First-principles data

At the PBEsol+D3 level, wurtzite gallium arsenide (biaxial ε∥ = +2%, (10-10) plane) shows an energy relative to the unstrained cell of 8.527 meV/atom and a mean in-plane stress, positive in tension of 2.906 GPa. At the PBE+U level, Na₂MnNb₂O₇ (space group No. 63) shows a calculated gap between filled and empty bands at the mesh's k-points, which can be wider than the band gap (0 if under 0.1 eV) of 1.75 eV. According to PBEsol, LaBiScAlO₆ (space group No. 85) has a density of 7.264 g/cm³, a mean distance to the nearest neighbour of 2.022 Å, a lattice constant a of 5.484 Å and a lattice constant c of 7.841 Å. At the PBEsol level, lutetium niobate (space group No. 65) (at 1.5 GPa) shows a lattice constant a of 6.763 Å, a lattice constant b of 6.935 Å, a lattice constant c of 3.173 Å, a density of 7.406 g/cm³, a mean distance to the nearest neighbour of 2.002 Å and a mean distance from the Lu site to its 6 nearest neighbours of 2.164 Å. At the PBE level, rock-salt lutetium monotelluride shows a density of 9.111 g/cm³, a mean distance to the nearest neighbour of 3.021 Å, a lattice constant a of 6.042 Å and a mean distance from the Te site to its 6 nearest neighbours of 3.021 Å. Experimentally, LuTe (Fm-3m) has a = 5.961 Å (diffraction). At the PBE level, a free-standing 2D crystal of PbCdBr₄ (in-plane εxx = εyy = +1%) shows a hole mass (harmonic mean over directions) of 1.167 m_e, an energy relative to the unstrained cell of 0.851 meV/atom and a mean in-plane stress, positive in tension of 0.252 N/m. According to PBE, silver niobate (space group No. 161) (remark: doubtful: it includes the strain energy of another functional's geometry) has a formation energy of -1.85 eV/atom. According to PBE+U, MgNi₆O₈ (space group No. 2) has a volume of 13.0 Å³/atom. According to r2SCAN, Sc₂GaN₃ (space group No. 164) has a volume of 10.7 Å³/atom. According to r2SCAN, a free-standing 2D crystal of vanadium dioxide has a spin polarisation near the Fermi level of 100 %. At the optB86b-vdW level, ThAu₂Ge₂ (space group No. 129) (remark: doubtful) shows a density of states within about 0.2 eV of the Fermi level of 0.340 states/eV per atom. At the revPBE level, bcc niobium shows a density of states within about 0.2 eV of the Fermi level of 1.555 states/eV per atom, a mean Fermi velocity of 5.456 10⁵ m/s, a shear modulus (Hill average) of 27.26 GPa, a Young's modulus (Hill average) of 77.50 GPa, an elastic constant C11 of 235.6 GPa and an elastic constant C12 of 129.3 GPa. As measured, it has a shear modulus of 38 GPa (bcc), a Young's modulus of 105 GPa (293 K, isotropic aggregate), a C11 of 245 GPa (single crystal, 298 K) and a C12 of 134 GPa (single crystal, 298 K, adiabatic). At the LDA level, HfMoS₃Te (space group No. 156) shows a volume of 19.9 Å³/atom. According to HSE06@PBE, Ga₂Al₂SiO₈ (space group No. 12) has a calculated band gap of 5.56 eV. At the r2SCAN level, Ba₃ZrSn₂O₉ (space group No. 123) shows a volume of 14.4 Å³/atom. At the PBE level, TaNb₃As₂P₂ (space group No. 8) (-0.8% uniaxial strain parallel to [010]) shows a lattice constant a of 12.10 Å, a lattice constant b of 3.376 Å, a lattice constant c of 6.847 Å, a density of 8.303 g/cm³, a mean distance to the nearest neighbour of 2.559 Å and a shortest distance from As to its first shell of neighbours of 2.611 Å.